DFT results

Crystal & Space group & Case & Method & Remark & Result & experiment \\
\hline
Ar (argon) & Im-3m, No. 229 & at p = 2 GPa & SCAN0 & - & theoretical smallest direct gap 11.74 eV & Ar (Fm-3m) at ambient pressure: band gap = 14.2 eV (exciton series limit in absorption and reflection) \\
MgBeZn2S4 & I-42m, No. 121 & - & N12-SX & - & theoretical smallest direct gap 4.390 eV & - \\
Cd6MgZnS6Se2 & Fmm2, No. 42 & biaxial ε∥ = +2.4%, (010) plane & HSE06 & - & theoretical smallest direct gap 1.899 eV & - \\
ordered BCl1.5I1.5 & P-6, No. 174 & at p = 0.5 GPa & HSE06+D3 & - & theoretical smallest direct gap 3.863 eV & - \\
GeSb6S10 & R-3m, No. 166 & - & HSE06 & - & theoretical smallest direct gap 0.795 eV & - \\
LaYO3 (lanthanum yttrium oxide) & R-3, No. 148 & biaxial ε∥ = -0.75%, (11-20) plane & DD-PBE0 & - & theoretical smallest direct gap 6.638 eV & - \\
SnH2F2 & C2/c, No. 15 & - & HSE06+D3(BJ) & - & theoretical smallest direct gap 6.764 eV & - \\
Sc6S2OSe6 & Imm2, No. 44 & - & GW (G₀W₀@r2SCAN) & - & theoretical smallest direct gap 4.201 eV & - \\
GaInAl2N4 & C2/m, No. 12 & at the lattice parameters of ScInAl2N4 & HSE06 & - & theoretical smallest direct gap 3.033 eV & - \\
Ag7Zr6F31 & R-3, No. 148 & +0.5% [11-20] uniaxial strain & DD-r2SCANH & - & theoretical smallest direct gap 6.788 eV & - \\
N (nitrogen) & P2_1, No. 4 & at p = 2 GPa & HLE16 & - & theoretical smallest direct gap 7.549 eV & N2 (Pa-3): optical gap = 8.5 eV (film, 6 K, VUV absorption) \\
Mg4Sb2S & I4/mmm, No. 139 & - & PBEsol & doubtful: the gap is so narrow that the bands may be crossed or inverted & theoretical smallest direct gap 0.459 eV & - \\
MgSnSeTe & P6_3mc, No. 186 & - & LC-ωPBE & - & theoretical smallest direct gap 5.681 eV & - \\
Bi2SbS2 & C2/m, No. 12 & ε_biax = +4.5% in the (001) plane, all other strains zero & HSE06 & - & theoretical smallest direct gap 0.928 eV; energy relative to the unstrained cell 17.48 meV/atom; mean in-plane stress, positive in tension 2.139 GPa & - \\
rhombohedral BFO & R3c, No. 161 & biaxial ε∥ = +2%, (11-20) plane & HSE06 & - & theoretical smallest direct gap 3.656 eV; largest spin moment on one atom 4.064 μB; energy relative to the unstrained cell 4.863 meV/atom; mean in-plane stress, positive in tension 3.038 GPa & unstrained BiFeO3 (R3c): ordered moment = 3.75 μB (for Fe) \\
Pb2CdSnSe2S2 & Pm, No. 6 & ε_biax = +1.6% in the (100) plane, all other strains zero & HSE06 & - & theoretical smallest direct gap 0.463 eV & - \\
Se3Te2 & Cc, No. 9 & biaxial ε∥ = +1.2%, (001) plane & DD-r2SCANH & - & theoretical smallest direct gap 1.622 eV & Te0.4Se0.6 (alloy, P3121): band gap = 1.25 eV (film, transmittance and reflectance) \\
PbHg3TeSe3 & Cm & - & vdW-DF-cx & - & theoretical smallest direct gap 0.867 eV & - \\
HfSe3 & P21/m & -1% uniaxial strain along [100] & LDA & - & theoretical smallest direct gap 0.575 eV & - \\
C10H6F6N2O2 & P-1 & at 2 GPa & HSE06+D3(BJ) & - & theoretical smallest direct gap 4.203 eV; hole mass (harmonic mean over directions) 3.722 m_e & - \\
Mg2CuScSe4 & I-4, No. 82 & at p = 6 GPa & GLLB-SC & - & theoretical smallest direct gap 4.027 eV & - \\
InGa7Se7S & P3m1, No. 156 & biaxial ε∥ = +3%, (0001) plane & HSE06@PBE & - & theoretical smallest direct gap 0.866 eV & - \\
CdBe4SSe4 & R3m & - & HSE06 & - & theoretical smallest direct gap 2.350 eV & - \\
BaTiAs2O8 & P-3, No. 147 & biaxial ε∥ = +3%, (0001) plane & HSE06 & - & theoretical smallest direct gap 4.541 eV; energy relative to the unstrained cell 4.265 meV/atom; mean in-plane stress, positive in tension 1.728 GPa & - \\